Simulation summary

Calculations on tetragonal magnesium mercury sulfide MgHgS2 (P-4m2, #115) (biaxial ε∥ = -1%, (001) plane) with PBE+D3 yield a computed energy gap of 1.3 eV.

With MACE-MPA-0 (machine-learned potential), we obtain for TiTaN2 (P-3m1) (remark: without LO-TO splitting) a top zone-centre optical mode of 463 1/cm.

Calculations on lithium fluoride ([001] axis strained by +3%, remaining dimensions unchanged) with GW (G₀W₀@PBEsol) yield a computed lowest direct band-gap energy E_dir of 13.20 eV. Experiment gives unstrained LiF (rock-salt, Fm-3m) a band gap of 14.0 eV (approximate).

Calculations on alpha-NiS (P63/mmc) with GGA-PBEsol yield a volumetric mass density of 5.915 g/cm^3, an average distance from each atom to its closest neighbor of 2.340 Å, a lattice parameter along the a axis of 3.405 Å, a unit cell dimension c of 5.074 Å and an average of the 6 shortest interatomic distances from the S site of 2.340 Å. Measurements on NiS (P63/mmc) find a density of 5.5 g/cm³ (NiAs type) and a = 9.616 Å (hexagonal).

With GGA-PBE, we obtain for trigonal CuIr intermetallic (P-3m1, #164) a ΔHf of 0.1 eV per atom.

Calculations on cubic AlGa2 intermetallic (Fm-3m, #225) with MACE-MPA-0 (machine-learned potential) yield a V/N of 20 Å^3/atom.

Calculations on zinc-blende cadmium selenide (biaxial ε∥ = -0.5%, (001) plane) with GLLB-SC yield a CBM effective mass of 0.10 m_e. In the lab, CdSe (F-43m) shows an electron mass of 0.119 m_e (film, doped, 10.5 nm, 4.2 K, cyclotron resonance).

With GGA-PBEsol, we obtain for tetragonal Al4AsBi3 (P-4m2, #115) a volumetric mass density of 5.700 g/cm^3, an average distance from each atom to its closest neighbor of 2.656 Å, a lattice parameter along the a axis of 4.373 Å, a unit cell dimension c of 12.34 Å and an average of the 4 shortest interatomic distances from the Bi site of 2.722 Å.